Simulation summary

compound; symmetry; system; method; remark; volume [Å³/atom]; observed
tetragonal Hf2GaSb3; P-4m2, no. 115; pressurized to 3 GPa; TPSS; -; 21.4; -
tetragonal BeCd2S2Se; I-4m2, no. 119; -; PET-OMAD-S (machine-learned potential); -; 21.7; -
monoclinic Ac2Lu2Te5S; Cm, no. 8; -1.6% (010) biaxial strain; PET-MAD-S 1.6 (machine-learned potential); -; 32.2; -
Cs3TlF4; R3m; +1% biaxial strain in the (0001) plane; HSE06; -; 27.7; -
tetragonal VPtAl2; P4/mmm, no. 123; -; LDA; -; 13.7; -
AlBN2; Pmc21; -1.2% biaxial strain in the (100) plane; PBEsol; -; 7.9; -
orthorhombic InAlP2; Pmm2, no. 25; -; optB88-vdW; -; 23.4; -
MgYAu2Cd2; P-3m1; +1.5% biaxial strain in the (0001) plane; MS-PBEl; -; 21.6; -
orthorhombic KO8; F222, no. 22; -; PBEsol; -; 15.2; -
trigonal BaCd2N2; P-3m1, no. 164; -; PBEsol; doubtful: it relaxed to a cell whose proportions differ from the given one's by over 8%; 17.4; -
tetragonal Nb2Ru; P4/mmm, no. 123; -; r2SCAN; -; 16.5; -
trigonal RbAu3Se2; P-3m1, no. 164; -; PBEsol; -; 28.0; volume = 28.17 Å³/atom (diffraction)
triclinic ZnGa2Se3Te; P1, no. 1; -; r2SCAN; -; 25.9; -
monoclinic PbCd3Te4; Cm, no. 8; -; HSE06; -; 36.3; -
tetragonal HfNi2Si2; I4/mmm, no. 139; +2% axial strain in the [001] direction; MS-B86bl; -; 13.4; -
tetragonal AgMn2TlTe4; I-42m, no. 121; -; SevenNet-l3i5 (machine-learned potential); -; 33.8; -